[vdW-DF] cubic AlPd3 (space group Pm-3m, no. 221): calculated energy gap = 0.00 eV
[GGA-PBE] tetragonal GaCuSi (space group P4/nmm, no. 129), (001) in-plane biaxial strain of -4.5%: V/N = 15.9 A^3/atom
[PET-OMAD-S (machine-learned potential)] B2 AlNi (space group Pm-3m, no. 221): V/N = 11.7 A^3/atom; vs expt.: volume = 11.96 Å³/atom (diffraction)
[PET-OMAD-S (machine-learned potential)] hexagonal TiS (space group P6_3/mmc, no. 194), (0001) in-plane biaxial strain of +1.5%: energy relative to the unstrained structure = 3.809 meV atom⁻¹, average in-plane normal stress (+ tensile, − compressive) = 2.719 GPa